crystal, symmetry, system, theory, remark, result, experimental value
GaCuTe2, R3m, "Cu-site Pb (PbCu), site fraction 1/7", GGA-PBE, -, DOS near E_F (about ±0.4 eV) 0.264 states/eV per atom, -
ZrHfN2, P-6m2, "Zr-site vanadium, site fraction 1/9", TPSS, -, DOS near E_F (about ±0.4 eV) 0.288 states/eV per atom, -
TaNbVN3, R3, "Bi substituting for Ta, 1 in 4", LAK, -, DOS near E_F (about ±0.4 eV) 0.143 states/eV per atom, -
CoTa3S6, P6322, -, GGA-PBE, -, DOS near E_F (about ±0.4 eV) 0.470 states/eV per atom, -
Ti3TaSi4, Pmmm, "Ti-site Sc (ScTi) (site 2 of 3), site fraction 1/12", r²SCAN, -, DOS near E_F (about ±0.4 eV) 0.559 states/eV per atom, -
AlTaZrC, P-6m2, "Zr-site Hf (HfZr), 12.5% Hf doping", GGA-PBEsol, -, DOS near E_F (about ±0.4 eV) 0.354 states/eV per atom, -
Hf2SSeTe2, P3m1, "S-site As (AsS), site fraction 1/4", optB88-vdW, -, DOS near E_F (about ±0.4 eV) 0.206 states/eV per atom, -
In3NAs2, P3m1, -, rev-vdW-DF2, -, DOS near E_F (about ±0.4 eV) 0.136 states/eV per atom, -
CGe4Si7, Cm, "Ge-site Ga (GaGe) (next to 2 Ge and 2 Si), 12.5% Ga doping", r²SCAN, -, DOS near E_F (about ±0.4 eV) 0.106 states/eV per atom, -
Sn2CuAgNi4, P4/mmm, -, GGA-PBEsol, -, DOS near E_F (about ±0.4 eV) 0.546 states/eV per atom, -
Fe2CrHf, P4/mmm, -, GGA-PBE, -, DOS near E_F (about ±0.4 eV) 1.201 states/eV per atom, -
PtNiSi2, P4mm, -, GGA-PBEsol, -, DOS near E_F (about ±0.4 eV) 0.283 states/eV per atom, -
Ba6BiAgN2, P-6m2, -, GGA-PBEsol, doubtful, DOS near E_F (about ±0.4 eV) 0.563 states/eV per atom, -
TiZrSi4, F222, "Ti-site W (WTi), 25% W doping", LDA, -, DOS near E_F (about ±0.4 eV) 0.295 states/eV per atom, -
CuS2, Pa-3, "Se substituting for S, 1 in 16", LDA, -, DOS near E_F (about ±0.4 eV) 0.482 states/eV per atom, -
Ti2ZrHf3N6, P-1, "Ti-site Ru (RuTi), site fraction 1/4", r²SCAN, -, DOS near E_F (about ±0.4 eV) 0.333 states/eV per atom, -
TaW2ZrSe5S3, Pm, -, r2SCAN+rVV10, -, DOS near E_F (about ±0.4 eV) 0.427 states/eV per atom, -
L10 CoNi, P4/mmm, -, TPSS, -, DOS near E_F (about ±0.4 eV) 1.026 states/eV per atom; near-E_F spin polarization -70.12 %; maximum local spin moment 1.702 μ_B, "CoNi (alloy, Fm-3m): ordered moment 1.8 μB (for Co, neutron diffuse scattering)"
Al4CuPt3, R3, "neutral Cu vacancy (VCu), cell size N_atoms = 32", r2SCAN+SOC, doubtful, DOS near E_F (about ±0.4 eV) 0.182 states/eV per atom, -
CSi3, P3m1, "neutral Si vacancy (VSi) (site 5 of 6), 32-atom supercell at -0.5% (0001) epitaxial strain", GFN1-xTB (tight binding), -, DOS near E_F (about ±0.4 eV) 0.217 states/eV per atom, -
rutile RuO2, -, "Ru-site Bi (BiRu), 25% Bi doping", GGA-PBE, -, DOS near E_F (about ±0.4 eV) 0.649 states/eV per atom, -
CoMnB, Fmmm, -, r²SCAN, -, DOS near E_F (about ±0.4 eV) 0.635 states/eV per atom; near-E_F spin polarization -22.80 %; maximum local spin moment 1.608 μ_B, -
Hf2S, P6_3/mmc, -, LDA (VWN), -, DOS near E_F (about ±0.4 eV) 0.446 states/eV per atom, -
VTaBe2B2, P-6m2, -, GGA-PBEsol, -, DOS near E_F (about ±0.4 eV) 0.163 states/eV per atom, -
Ti3HfC2N2, Pm, "Ti-site Zr (ZrTi) (site 3 of 3), site fraction 1/12", GGA-PBE, -, DOS near E_F (about ±0.4 eV) 0.311 states/eV per atom, -
beta-Mn-type Al2Mo3C, -, "neutral Mo vacancy (VMo), cell size N_atoms = 24", GGA-PBEsol, -, DOS near E_F (about ±0.4 eV) 0.549 states/eV per atom, -
CsCl-type CoHf, -, "Hf-site W (WHf), site fraction 1/16", GGA-PBEsol, not the ground state, DOS near E_F (about ±0.4 eV) 0.985 states/eV per atom; near-E_F spin polarization -7.67 %; maximum local spin moment 0.754 μ_B, -
C49 TiSi2, -, "Si-site Ga (GaSi) (8-fold site), 12.5% Ga-doped, under +1.5% (010) epitaxial strain", LDA, -, DOS near E_F (about ±0.4 eV) 0.299 states/eV per atom, -
Os4Cs2O11N, C2, dopant pair: middle, GGA-PBEsol, -, DOS near E_F (about ±0.4 eV) 0.499 states/eV per atom; pair interaction energy (negative = attractive) 0.037 eV, -
TiH, Fm-3m, "Ti-site Hf (HfTi), site fraction 1/16", LDA, -, DOS near E_F (about ±0.4 eV) 0.885 states/eV per atom, -
MoSi2, Fmmm, "Mo-site Nb (NbMo), (110)-oriented, in-plane biaxial strain of +0.75%, 1 of 9 sites doped", GGA-PBEsol, -, DOS near E_F (about ±0.4 eV) 0.181 states/eV per atom, -
vacancy-ordered double perovskite Cs2WCl6, Fm-3m, "O substituting for Cl, 1 in 24", GGA-PBE, doubtful, DOS near E_F (about ±0.4 eV) 0.682 states/eV per atom, -